Crystal  Symmetry  Case  experiment  Method  Remark  Maximum zone-center phonon frequency (no LO-TO splitting) [cm⁻¹]
AlN  F-43m  -3% biaxial strain in the (001) plane  AlN (F-43m): highest zone-centre phonon 646 cm⁻¹ (film, infrared spectroscopic ellipsometry)  r2SCAN meta-GGA  without LO-TO splitting  717
CV2  P-3m1  uniaxially strained by +3% along [0001]  -  DFT (PBEsol)  without LO-TO splitting  695
TiCu2Al  Fm-3m  -  -  PET-OMAD-S (machine-learned potential)  without LO-TO splitting  282
Mn2OSe  P3m1  under 1 GPa  -  HSE06 hybrid DFT  without LO-TO splitting  464
BaLiIn3  I-4m2  on the lattice of BaZnIn3  -  DFT (PBEsol)  without LO-TO splitting  292
ZrO  Fm-3m  on the lattice of ZrC  -  r2SCAN meta-GGA  without LO-TO splitting  310
Sr2K2NiO2S2  I4/mmm  lattice parameters set to Sr2K2NiO2Se2 values  -  DFT (PBEsol)  without LO-TO splitting  350
Ge7S2Se2Te3  C2/m  -  -  PET-OMAD-S (machine-learned potential)  without LO-TO splitting  190
InGaSSe  P63mc  [1-100]–[0001] shear strain: +0.75%  -  rVV10  without LO-TO splitting  286
CsKAuAs  Ama2  -  -  HSEsol+SOC  without LO-TO splitting  219
CuAu5  Cmmm  -  -  r2SCAN meta-GGA  without LO-TO splitting  148
Ir3Cu  P4/mmm  -  -  HISS  without LO-TO splitting  248
pyrite-type tin dioxide  Pa-3  uniaxially strained by -0.5% along [111]  unstrained SnO2 (rutile, P42/mnm): highest zone-centre phonon 779.2 cm⁻¹ (powder, Raman)  HSE06 hybrid DFT  without LO-TO splitting  673
Hf5Si  R32  -  -  r2SCAN meta-GGA  without LO-TO splitting  322
SrAgGe3  I4mm  -  -  MACE-MPA-0 (machine-learned potential)  without LO-TO splitting  180
C2H6Zn  P21/c  at 2 GPa  -  r²SCAN+D3(BJ)  without LO-TO splitting  3135
SrLaAg2Sb2  P-3m1  -  -  PET-MAD-S 1.6 (machine-learned potential)  without LO-TO splitting  155
AgZnSbO4  I-4  -  -  DFT (PBEsol)  without LO-TO splitting  706
Ba2AsPS6  R3  lattice parameters set to Ca2AsPS6 values  -  r²SCAN+D3(BJ)  without LO-TO splitting  638
RaAuSeF  P4/nmm  -  -  DFT (PBEsol)  without LO-TO splitting  245
MgCdGe2P4  I-4  -  -  PET-OMAD-S (machine-learned potential)  without LO-TO splitting  376
Sc2S  P4/nmm  -  -  r2SCAN meta-GGA  without LO-TO splitting  348
BeCdZn2Te4  P-4m2  -  -  DFT (PBEsol)  without LO-TO splitting  448
chalcopyrite magnesium silicon arsenide  -  biaxially strained by -2% in the (110) plane  -  DFT (PBEsol)  without LO-TO splitting  402
Li2PbSe3  Imm2  -  -  B3LYP  without LO-TO splitting  325
ordered LaSn0.25Ge0.75  Cm  -  -  PET-OMat-S (machine-learned potential)  without LO-TO splitting  162
lead dioxide  I4/m  uniaxially strained by -4.5% along [110]  unstrained PbO2 (P42/mnm): highest zone-centre phonon 653 cm⁻¹ (Raman)  DFT (PBEsol)  without LO-TO splitting  604
NaLuO2  P63/mmc  +1% uniaxial strain along [1-100]  -  DFT (PBEsol)  without LO-TO splitting  501
low-pressure magnesium boron nitride  -  uniaxially strained by -1.5% along [1-100]  -  r2SCAN meta-GGA  without LO-TO splitting  1852
V2WIn  P4/mmm  -  -  PET-OMat-S (machine-learned potential)  without LO-TO splitting  267
LuRh2PtB  P4/mmm  -  -  DFT (PBEsol)  without LO-TO splitting  607
YNiHgGe2  I-4m2  lattice parameters set to YNiHgSi2 values  -  r2SCAN meta-GGA  without LO-TO splitting  322